InSiTe3 (space group P-31m), Pt substituting for Si, 1 in 6 | r2SCAN+rVV10 (remark: doubtful) | energy of substitution: 0.65 eV
CsCdTlCl6 (space group P312), (11-20) surface, 6.8 Å film | HISS | calculated energy gap: 4.20 eV
Ti5Ru6Sb (space group Immm) | r2SCAN meta-GGA | unit-cell edge length a: 4.359 Å | b lattice parameter: 6.169 Å | c-axis lattice parameter: 13.11 Å
YVO4 (space group I41/amd, tetragonal), K_{Y}, 1 out of 6 | HSE06 hybrid DFT | calculated maximum gap around the Fermi energy: 3.413 eV | calculated E_LUMO − E_HOMO: 0.300 eV | total magnetization of the cell: 2 μ_B | highest spin moment of any atom: 0.419 μ_B [lab value: undoped YVO4 (I41/amd): band gap 3.78 eV (optical absorption)]
CrRu2 (space group P63/mmc), (10-10) surface, 10.7 Å film | r2SCAN meta-GGA (remark: doubtful) | electron work function: 4.23 eV
FeRhAl2 (space group P4/mmm), (110) surface, 6.2 Å film | r2SCAN meta-GGA | surface energy γ: 1.87 J/m2
Ba2HfO4 (space group I4/mmm, tetragonal), (001)-oriented surface, 13.3 Å thick layer | HSE06@PBE (remark: doubtful: the cell, or its vacuum, may be too small for this result) | calculated energy gap: 4.05 eV
Cd5Zn3Se6Te2 (space group R3m), Cu substituting for Zn (site 1 of 3), 1 in 9 | HSE06 hybrid DFT (remark: doubtful: it includes the strain energy of another functional's geometry) | energy of substitution: 1.52 eV
ordered NbW0.8Mo0.2 (space group P4/mmm, tetragonal) | PET-OMAD-S (machine-learned potential) | min. optical phonon freq. at Γ (imag. as negative): 42.52 cm-1
SrBi2S4 (space group Cmcm, orthorhombic), As_{S} (next to 4 Bi), 12.5% As-doped | DFT (PBEsol) | total magnetization of the cell: 0.944 μ_B | highest spin moment of any atom: 0.477 μ_B
Ru2Ni3Al5 (space group Cmmm, orthorhombic), (100)-oriented surface, 4.1 Å thick layer | r2SCAN meta-GGA | surface energy γ: 2.23 J/m2
ordered Y2Sn0.5Si0.5S (space group I-4m2, tetragonal) | HSE06 hybrid DFT | calculated energy gap: 0.00 eV
V3C2 (space group P4/mbm) | DFT (PBEsol) | N(E) within ~0.4 eV of EF: 0.505 states/eV per atom | modulus of rigidity (Hill average): 193.4 GPa | E_Hill: 480.0 GPa | C11: 579.0 GPa | C12: 147.7 GPa | C13: 197.5 GPa
Sr2Pt4NiGe3 (space group P-4m2, tetragonal), Sr_{i}⁰, cell size N_atoms = 30 | r2SCAN meta-GGA | maximum change in position of a host atom: 3.124 Å
LaCoB2 (space group Cc) | MACE-MPA-0 (machine-learned potential) | modulus of rigidity (Hill average): 51.56 GPa | E_Hill: 136.6 GPa | highest Gamma-point phonon wavenumber of the calculated cell: 846.2 cm-1 | ν_VRH: 0.324 | longitudinal wave velocity of the polycrystalline aggregate: 5.639 km/s | polycrystalline transverse sound velocity: 2.875 km/s
Sr2MnPt7P3 (space group F222) | DFT (PBEsol) | N(E) within ~0.4 eV of EF: 0.397 states/eV per atom | spin polarisation near the Fermi level: 12.32 % | highest spin moment of any atom: 4.060 μ_B
ordered MgSe0.5Te0.5 (space group P3m1, trigonal), (11-20)-oriented surface, 6.6 Å thick layer | HSE06 hybrid DFT | electron affinity χ: 2.93 eV
ordered MgS0.5Se0.5 (space group Pmmn, orthorhombic), (100)-oriented surface, 5.6 Å thick layer | HSE06@PBE | electron affinity χ: 3.91 eV
orthorhombic FeB4, (001)-oriented surface, 4.5 Å thick layer | DFT (PBEsol) | surface energy γ: 2.98 J/m2
MgScAu2Si2 (space group Amm2, orthorhombic), Ge_{Si}, 1 out of 8 | r2SCAN+SOC (remark: doubtful: it includes the strain energy of another functional's geometry) | energy of substitution: 0.11 eV
Sc13Cu11B2O26 (space group P1, triclinic), closely spaced impurity pair | r2SCAN meta-GGA | calculated maximum gap around the Fermi energy: 0.942 eV | calculated E_LUMO − E_HOMO: 0.865 eV
SnSb2Te4 (space group R-3m, rhombohedral), Cd_{Sb}, 1 out of 8 | r2SCAN+rVV10 | energy of substitution: -0.52 eV
Au (space group Im-3m) | r2SCAN meta-GGA | unit-cell edge length a: 3.275 Å
SrZn2InGa (space group I4mm, tetragonal), (100)-oriented surface, 8.8 Å thick layer | HSE12s | calculated energy gap: 0.00 eV
ScPd4As2 (space group P42/mnm, tetragonal), (001)-oriented surface, 4.0 Å thick layer | DFT-LDA (remark: doubtful: it includes the strain energy of another functional's geometry) | surface energy γ: 1.45 J/m2
In3BiTe4 (space group Pmmn, orthorhombic), Pb_{In} (site 2 of 2), 1 out of 12 | rMS-RPBEl (remark: doubtful: it includes the strain energy of another functional's geometry) | energy of substitution: -0.12 eV
BaOsF6 (space group R-3), (11-20) surface, 7.5 Å film | r2SCAN+D3(BJ)-ATM | ionization potential: 5.60 eV
UB2O6 (space group C2/c), sheet, 1 layer | HSE06+D3(BJ) | calculated energy gap: 4.96 eV
AlNbO4 (space group C2/c, monoclinic), (010)-oriented surface, 10.1 Å thick layer | HSEsol (remark: doubtful: it includes the strain energy of another functional's geometry) | surface energy γ: 1.81 J/m2
Ra2Sn (space group Fm-3m), (111) surface, 19.6 Å film | WC (remark: doubtful: it includes the strain energy of another functional's geometry) | surface energy γ: 0.31 J/m2
ordered Sc0.5In0.25Al0.25N (space group P4/mmm, tetragonal), V_{In}⁰, cell size N_atoms = 32 | r2SCAN meta-GGA | average outward movement of the atoms coordinating the defect site: 0.101 Å | maximum change in position of a host atom: 0.106 Å
Ta3Si5C8 (space group Pm, monoclinic), Al_{Si} (site 4 of 5), 1 out of 10 | r2SCAN meta-GGA | unit-cell edge length a: 5.647 Å | b lattice parameter: 3.199 Å | c-axis lattice parameter: 10.59 Å | average bond length at the dopant site (4 nearest neighbors): 2.019 Å | ΔV_atom/V_atom: 1.030 %